First-principles data

[r²SCAN+D3(BJ)-ATM] S5 Sb4 (P21, monoclinic): formation energy = -0.25 eV/atom
[PET-OMat-S (machine-learned potential)] Cd3 S2 Se1 (C2/c, monoclinic): formation energy = -0.50 eV/atom
[DFT (PBEsol)] Al4C2SSe (I-4): formation energy = -0.49 eV/atom
[r2SCAN meta-GGA] Al1 Cu2 Pt1 (P4/mmm, tetragonal): formation energy = -0.50 eV/atom
[rev-vdW-DF2] Au2 Br3 I1 K6 (C2, monoclinic) (remark: doubtful: it includes the strain energy of another functional's geometry): formation energy = -1.35 eV/atom
[HSE06 hybrid DFT] Cl1 I1 K1 (Cm, monoclinic): formation energy = -1.32 eV/atom
[PET-OMat-S (machine-learned potential)] Cd5 Hg1 Se4 Te2 (P3m1, trigonal): formation energy = -0.48 eV/atom
[r2SCAN meta-GGA] Ag2 Br6 Pd1 (P-31m, trigonal): formation energy = -0.49 eV/atom
[AM05] Sc5InN6 (P2/m) (remark: doubtful: it includes the strain energy of another functional's geometry): formation energy = -1.57 eV/atom
[r2SCAN meta-GGA] Au2 Cs2 K1 P2 Rb1 (Pm, monoclinic): formation energy = -0.58 eV/atom
[r2SCAN meta-GGA] ZrHfN2 (Pmma): formation energy = -1.88 eV/atom
[RPA@r²SCAN] N1 O1 P1 (P-4, tetragonal): formation energy = -1.05 eV/atom; vs experimental value: N1 O1 P1 (alloy, I-42d): formation enthalpy = -371.7 kJ/mol (298 K, high-temperature solution calorimetry in sodium molybdate melt)
[DFT-LDA] Cu1 Ga1 V4 (Cmmm, orthorhombic) (remark: doubtful: it includes the strain energy of another functional's geometry): formation energy = 0.01 eV/atom
[MS2] Ga1 Mg2 Pt1 Sr1 (I4mm, tetragonal): formation energy = -0.50 eV/atom
[PET-MAD-S 1.6 (machine-learned potential)] Al1 K1 Si1 (P-6m2, hexagonal): formation energy = -0.12 eV/atom
[HSE06+D3(BJ)] As4Te5 (P21/m): formation energy = 0.11 eV/atom
[MACE-MPA-0 (machine-learned potential)] Ge1 K1 O5 Ta1 (C2/c, monoclinic): formation energy = -2.45 eV/atom
[MS1] As3 B1 Ga2 In1 P1 (Cm, monoclinic): formation energy = -0.12 eV/atom
[PET-OMat-S (machine-learned potential)] Cs4BeBi2 (R-3m): formation energy = -0.27 eV/atom
[r2SCAN meta-GGA] Sn6 Zr1 (Fm-3m, cubic): formation energy = 0.02 eV/atom
[r2SCAN meta-GGA] Cs2 Li2 Se1 Te1 (P4mm, tetragonal): formation energy = -1.32 eV/atom
[optB86b-vdW] Ag4 Au4 S3 Se1 (Cm, monoclinic) (remark: doubtful: it includes the strain energy of another functional's geometry): formation energy = -0.01 eV/atom
[optPBE-vdW] Mn3 Te4 Zn1 (R3m, rhombohedral) (remark: not the ground state): formation energy = -0.14 eV/atom
[DFT (PBEsol)] FeAlO4 (P21/c) (remark: not the ground state): formation energy = -1.90 eV/atom
[HSE06+D3(BJ)] Mo1 S3 Te1 V1 (P3m1, trigonal): formation energy = -0.89 eV/atom
[r2SCAN meta-GGA] Al2 C2 Sr1 (P-3m1, trigonal): formation energy = -0.28 eV/atom
[r²SCAN+D3(BJ)-ATM] Hf1 O3 Sr1 (Cmcm, orthorhombic): formation energy = -3.59 eV/atom; vs experimental value: Hf1 O3 Sr1 (monoclinic): formation enthalpy = -1827 kJ/mol
[r2SCAN meta-GGA] Zn5S3Se2 (C2): formation energy = -0.93 eV/atom
[DFT (PBEsol)] Ir4 Sc1 Sr1 (F-43m, cubic): formation energy = -0.41 eV/atom
[DFT-LDA] Pt2 Rb1 Se3 (R-3m, rhombohedral): formation energy = -0.63 eV/atom
[r²SCAN+rVV10] Al4 Mg1 Y1 (Immm, orthorhombic) (remark: doubtful: it includes the strain energy of another functional's geometry): formation energy = -0.29 eV/atom
[r2SCAN meta-GGA] In1 O6 Sc3 Y2 (C2/m, monoclinic): formation energy = -2.72 eV/atom